DFT results

PBEsol gives Cr3Pd7 (C2/m) (moments aligned ferromagnetically) a net magnetic moment μ of 0.9 Bohr magnetons per atom.
PET-OMAD-S+D3(BJ) (machine-learned potential) predicts that AgCuS4SiZn (I-4) has a Hill-averaged shear modulus GH of 26.89 GPa, a Young's modulus (Voigt–Reuss–Hill average) of 73.24 GPa, an elastic tensor component C11 of 108.3 GPa, an elastic tensor component C12 of 75.93 GPa, an elastic tensor component C13 of 77.65 GPa and an elastic tensor component C33 of 116.5 GPa.
As measured, MgTi2O5 (Cmcm) has a = 3.745, b = 9.749, c = 9.991 Å (powder XRD, on the paper's own axes). As measured, unstrained MgTi2O5 (Cmcm) has a density of 3.58 g/cm³. r2SCAN predicts that karrooite (MgTi2O5) (Cmcm) (+1.6% biaxial strain in the (010) plane) has a unit-cell parameter a of 3.798 angstrom, a b of 9.599 angstrom, a lattice parameter c of 10.16 angstrom, a theoretical density of 3.586 g cm⁻³, an average nearest-neighbor distance ⟨dNN⟩ of 1.896 angstrom and a min. O–1NN distance of 1.806 angstrom.
r2SCAN gives OSSb (I4/mmm) (using the SbSeO cell parameters) a computed lowest direct bandgap of 0.666 eV.
PBEsol predicts that Bi2SnZn (Pmmn) (ε_[001] = +1%, uniaxial) has a V/N of 27 Å³/atom.
PBEsol gives CdMn3Se2Te2 (R3m) (remark: not the ground state) a V/N of 28 Å³/atom.
HSE06 predicts that PbS3Se2Zn4 (Imm2) has a computed VBM–CBM gap of 1.8 eV.
LDA predicts that Al2Ir4MgZn (I4/mmm) (remark: doubtful: it includes the strain energy of another functional's geometry) has a heat of formation of -0.6 eV atom⁻¹.